{"compound": "hexagonal GaN", "method": "GW (G₀W₀@PBE)", "computed band gap [eV]": 2.62, "experimental value": "band gap = 3.3 eV (298 K)"}
{"compound": "B2NP", "space_group": "R3m, #160", "system": "ε_biax = +1.5% in the (0001) plane, all other strains zero", "method": "GW (G₀W₀@PBE)", "computed band gap [eV]": 1.46}
{"compound": "C", "space_group": "Fd-3m, #227", "method": "GW (G₀W₀@PBE)", "computed band gap [eV]": 5.52, "experimental value": "band gap = 5.5 eV (diamond, bulk)"}
{"compound": "Au2Cl3", "space_group": "R-3c, #167", "method": "DFT-PBEsol", "computed band gap [eV]": 0.00}
{"compound": "Ge4SSe3", "space_group": "Pm", "system": "+3.6% uniaxial strain along [100], other dimensions held", "method": "DFT-r2SCAN", "computed band gap [eV]": 1.40, "experimental value": "GeS0.25Se0.75 (alloy, Pnma): band gap = 1.27 eV (nanostructure, diffuse reflectance)"}
{"compound": "Si3C5", "space_group": "P-43m, #215", "system": "(001)-plane biaxial strain: -0.75%", "method": "GW (G₀W₀@PBE)", "computed band gap [eV]": 2.09}
{"compound": "Pb2SeCTe5", "space_group": "P3m1, #156", "method": "rVV10", "computed band gap [eV]": 0.00}
{"compound": "LuPb2AsO6", "space_group": "P4/mmm, #123", "system": "under an applied pressure of 10 GPa", "method": "DFT-PBEsol", "computed band gap [eV]": 0.00}
{"compound": "Pb2HfZrO6", "space_group": "Amm2", "system": "at 12 GPa", "method": "r²SCAN+rVV10", "computed band gap [eV]": 3.03}
{"compound": "Sr4CuCoN4", "space_group": "C2/m, #12", "system": "ε_biax = +1% in the (001) plane, all other strains zero", "method": "DFT-PBEsol", "remark": "doubtful: the gap is so narrow that the bands may be crossed or inverted", "computed band gap [eV]": 0.10}
{"compound": "SrMgF4", "space_group": "P4/mmm, #123", "method": "DFT-PBE", "computed band gap [eV]": 5.67}
{"compound": "Ge2OF2", "space_group": "C2/m, #12", "method": "GW (G₀W₀@PBE)", "computed band gap [eV]": 4.69}
{"compound": "cubic ZrO2", "space_group": "Fm-3m, #225", "method": "HSE06@PBE", "computed band gap [eV]": 5.33, "experimental value": "band gap = 5.8 eV (cubic fluorite, indirect)"}
{"compound": "2H-SiC", "method": "DFT-PBE", "computed band gap [eV]": 2.27, "experimental value": "band gap = 3.2 eV (2H)"}
{"compound": "MgO", "space_group": "Fm-3m", "system": "-3% uniaxial strain along [111]", "method": "GW (G₀W₀@PBE)", "computed band gap [eV]": 6.88, "experimental value": "unstrained MgO (rock-salt, Fm-3m): band gap = 7.8 eV (approximate)"}
{"compound": "NaNO2", "space_group": "Imm2, #44", "system": "uniaxial [010] strain of +1.6%", "method": "GW (G₀W₀@PBE)", "computed band gap [eV]": 6.62, "experimental value": "unstrained NaNO2 (Imm2): optical gap = 3.14 eV (293 K)"}
{"compound": "ordered PbTe0.5S0.5", "space_group": "R-3m, #166", "system": "ε_biax = +3% in the (0001) plane, all other strains zero", "method": "DFT-PBE", "computed band gap [eV]": 0.73}
{"compound": "1T-SnSe2", "space_group": "P-3m1, #164", "system": "uniaxial strain ∥ [11-20]: +1.5%, transverse dimensions constant", "method": "PBE+D3(BJ)", "computed band gap [eV]": 0.26, "experimental value": "unstrained SnSe2 (trigonal, P-3m1): band gap = 0.97 eV (indirect)"}
{"compound": "InAlSb2", "space_group": "P-4m2", "system": "-0.75% biaxial strain in the (001) plane", "method": "DFT-PBE", "computed band gap [eV]": 0.29}
{"compound": "Cu2Se", "space_group": "Fm-3m", "system": "on the lattice of Cu2S", "method": "PBE+D4", "computed band gap [eV]": 0.00, "experimental value": "unstrained Cu2Se (cubic, Fm-3m): band gap = 1.4 eV (indirect)"}
{"compound": "Ag2CO3", "space_group": "P-1, #2", "method": "HSE06@PBE", "computed band gap [eV]": 2.43, "experimental value": "Ag2CO3 (monoclinic, P21/m): band gap = 2.5 eV"}
{"compound": "NiCu2", "space_group": "Fm-3m", "method": "TPSS", "computed band gap [eV]": 0.00}
{"compound": "Ti3TaNb4Ru8", "space_group": "P4mm, #99", "system": "under an applied pressure of 16 GPa", "method": "DFT-PBE", "computed band gap [eV]": 0.00}
{"compound": "YGaN2", "space_group": "P-4m2, #115", "method": "DFT-PBEsol", "computed band gap [eV]": 0.33}